With DFT (r2SCAN), we obtain for C3 Cu2 S3 (space group P-1, No. 2) (at 3 GPa) a cell length a of 3.751 Å, a length of lattice vector b of 8.043 Å, a c of 8.201 Å, a ρ_calc of 3.871 g/cm^3, a nearest-neighbor distance averaged over all atoms of 1.732 Å and a minimum distance from S to its nearest neighbors of 1.736 Å. Calculations on Al2BP2As (space group I-4m2) with DFT (r2SCAN) yield a cell length a of 3.653 Å, a c of 16.25 Å, a ρ_calc of 3.088 g/cm^3 and a nearest-neighbor distance averaged over all atoms of 2.236 Å. With r²SCAN+rVV10, we obtain for Pt1 S2 Se2 Ti1 (space group P-3m1, No. 164) (-0.75% biaxial strain in the (11-20) plane) a cell length a of 3.555 Å, a c of 11.23 Å, a ρ_calc of 6.249 g/cm^3, a nearest-neighbor distance averaged over all atoms of 2.466 Å, a minimum distance from Pt to its nearest neighbors of 2.480 Å and a maximum distance from Pt to its first-shell neighbors of 2.484 Å. Calculations on Ba2 O5 Ti2 (space group Pmmm, No. 47) with DFT (r2SCAN) yield a cell length a of 4.004 Å, a length of lattice vector b of 4.015 Å, a c of 8.018 Å, a ρ_calc of 5.803 g/cm^3 and a nearest-neighbor distance averaged over all atoms of 2.163 Å. Calculations on Ga2 Mn1 Se4 (space group I-4, No. 82) (-0.5% uniaxial strain along [001]) with hybrid DFT (HSE06) yield a cell length a of 5.756 Å, a c of 10.80 Å, a ρ_calc of 4.737 g/cm^3, a nearest-neighbor distance averaged over all atoms of 2.442 Å, a minimum distance from Ga to its nearest neighbors of 2.421 Å and a maximum distance from Ga to its first-shell neighbors of 2.422 Å. When unstrained Ga2 Mn1 Se4 (defect chalcopyrite, I-4) is measured, a = 5.677, c = 10.761 Å. With DFT-PBEsol, we obtain for Cl5 Li1 Sn2 (space group P1, No. 1) (+2% biaxial strain in the (001) plane) a cell length a of 5.650 Å, a length of lattice vector b of 6.634 Å, a c of 6.769 Å, a ρ_calc of 3.178 g/cm^3, a nearest-neighbor distance averaged over all atoms of 2.550 Å and a minimum distance from Cl to its nearest neighbors of 2.428 Å. With DFT-PBEsol, we obtain for hexagonal FeGe (space group P6/mmm) a cell length a of 4.900 Å, a c of 3.979 Å, a ρ_calc of 7.736 g/cm^3 and a nearest-neighbor distance averaged over all atoms of 2.443 Å. In experiments on it, a = 4.997 Å (hexagonal). With DFT-PBEsol, we obtain for Fe2 Ge2 U1 (space group I4/mmm, No. 139) a cell length a of 3.986 Å, a c of 9.470 Å, a ρ_calc of 10.92 g/cm^3 and a nearest-neighbor distance averaged over all atoms of 2.453 Å. In the lab, it shows a = 4.024, c = 9.964 Å (ThCr2Si2 type). With DFT (r2SCAN), we obtain for C1 Hf1 N1 V1 (space group R3m, No. 160) (+1.5% uniaxial strain along [1-100]) a cell length a of 3.129 Å, a c of 14.99 Å, a ρ_calc of 10.11 g/cm^3, a nearest-neighbor distance averaged over all atoms of 2.152 Å, a minimum distance from V to its nearest neighbors of 2.106 Å and a maximum distance from V to its first-shell neighbors of 2.210 Å. Calculations on CdZnO2 (space group P3m1) with DFT (r2SCAN) yield a cell length a of 3.394 Å, a c of 16.91 Å, a ρ_calc of 6.194 g/cm^3, a nearest-neighbor distance averaged over all atoms of 2.036 Å, a minimum distance from Zn to its nearest neighbors of 1.943 Å and a maximum distance from Zn to its first-shell neighbors of 2.040 Å. Calculations on CoPd (space group R-3m) (at 9 GPa) with DFT (r2SCAN) yield a cell length a of 2.625 Å, a c of 12.66 Å, a ρ_calc of 10.90 g/cm^3 and a nearest-neighbor distance averaged over all atoms of 2.598 Å. With r²SCAN+D3(BJ), we obtain for C22H8NiO6S12 (space group P21/c, No. 14) (at 3 GPa) a cell length a of 8.318 Å, a length of lattice vector b of 21.12 Å, a c of 6.890 Å, a ρ_calc of 2.241 g/cm^3, a nearest-neighbor distance averaged over all atoms of 1.339 Å and a minimum distance from C to its nearest neighbors of 1.078 Å. Experimentally, C22H8NiO6S12 (P21/c) has a = 8.634, b = 21.586, c = 7.596 Å (X-ray diffraction, on the paper's own axes). Calculations on C4N5S3 (space group P-1) (+1% uniaxial strain along [010]) with r²SCAN+D3(BJ) yield a cell length a of 4.147 Å, a length of lattice vector b of 8.492 Å, a c of 9.909 Å, a ρ_calc of 2.181 g/cm^3, a nearest-neighbor distance averaged over all atoms of 1.427 Å and a minimum distance from S to its nearest neighbors of 1.619 Å. As measured, C4N5S3 (P-1) has a = 4.446, b = 8.407, c = 9.671 Å (single crystal, 293 K, single-crystal X-ray diffraction, on the paper's own axes). With DFT-PBEsol, we obtain for Fr1 Mn1 Sb1 (space group P4/nmm, No. 129) a cell length a of 4.578 Å, a c of 9.459 Å, a ρ_calc of 6.698 g/cm^3 and a nearest-neighbor distance averaged over all atoms of 3.049 Å. Calculations on C5H7N11O6 (space group P-1) with rVV10 (remark: doubtful) yield a cell length a of 6.814 Å. Experimentally, it has a = 6.843, b = 7.191, c = 12.012 Å (single crystal, 150 K, single-crystal X-ray diffraction, on the paper's own axes). Calculations on S3 Sn1 Sr1 (space group Pm-3m, No. 221) (at 12 GPa) with DFT (r2SCAN) yield a cell length a of 4.775 Å, a ρ_calc of 4.614 g/cm^3, a nearest-neighbor distance averaged over all atoms of 2.585 Å and an average nearest-neighbor distance at the 12-coordinate Sr site of 3.376 Å. Calculations on B1 Ga5 N5 P1 (space group Cm, No. 8) with DFT (r2SCAN) yield a cell length a of 16.85 Å, a length of lattice vector b of 3.225 Å, a c of 5.161 Å, a ρ_calc of 5.452 g/cm^3, a nearest-neighbor distance averaged over all atoms of 1.861 Å and a conventional-cell β of 91.35 °. With DFT-PBEsol, we obtain for cubic Laves phase EuRh2 a cell length a of 7.507 Å, a ρ_calc of 11.24 g/cm^3, a nearest-neighbor distance averaged over all atoms of 2.807 Å, a minimum distance from Eu to its nearest neighbors of 3.112 Å and a maximum distance from Eu to its first-shell neighbors of 3.251 Å. In the lab, it shows a = 7.522 Å (diffraction). Calculations on Ag2 S3 Se1 Si1 Sr1 (space group P1, No. 1) with DFT (r2SCAN) yield a cell length a of 6.167 Å, a length of lattice vector b of 6.189 Å, a c of 6.192 Å, a ρ_calc of 4.615 g/cm^3 and a nearest-neighbor distance averaged over all atoms of 2.369 Å. With DFT (r2SCAN), we obtain for B1 Cu1 Ti1 (space group P-3m1, No. 164) (+3% biaxial strain in the (0001) plane) a cell length a of 3.075 Å, a c of 8.776 Å, a ρ_calc of 5.647 g/cm^3, a nearest-neighbor distance averaged over all atoms of 2.192 Å, a minimum distance from B to its nearest neighbors of 1.776 Å and a maximum distance from B to its first-shell neighbors of 1.776 Å. With HSE06+D3, we obtain for In5Ga3Te4Se4 (space group P3m1) a cell length a of 4.071 Å, a c of 34.65 Å, a ρ_calc of 5.372 g/cm^3, a nearest-neighbor distance averaged over all atoms of 2.656 Å, a minimum distance from In to its nearest neighbors of 2.620 Å and a maximum distance from In to its first-shell neighbors of 2.787 Å. Calculations on Co3 Ni1 Ru3 (space group I4mm, No. 107) (-3% biaxial strain in the (001) plane) with DFT-PBEsol yield a cell length a of 2.501 Å, a c of 25.38 Å, a ρ_calc of 11.28 g/cm^3, a nearest-neighbor distance averaged over all atoms of 2.477 Å, a minimum distance from Ru to its nearest neighbors of 2.501 Å and a maximum distance from Ru to its first-shell neighbors of 2.661 Å. With r²SCAN+D3(BJ), we obtain for C4H6Cl10Si4 (space group P-1, No. 2) a cell length a of 6.163 Å, a length of lattice vector b of 8.284 Å, a c of 8.983 Å, a ρ_calc of 1.936 g/cm^3, a nearest-neighbor distance averaged over all atoms of 1.617 Å and a minimum distance from H to its nearest neighbors of 1.094 Å. As measured, it has a = 6.19, b = 8.397, c = 9.041 Å (single crystal, 293 K, single-crystal X-ray diffraction, on the paper's own axes). Calculations on V2AgO6 (space group P-1) with DFT-PBEsol yield a cell length a of 3.614 Å, a length of lattice vector b of 5.112 Å, a c of 6.908 Å, a ρ_calc of 4.253 g/cm^3 and a nearest-neighbor distance averaged over all atoms of 1.758 Å.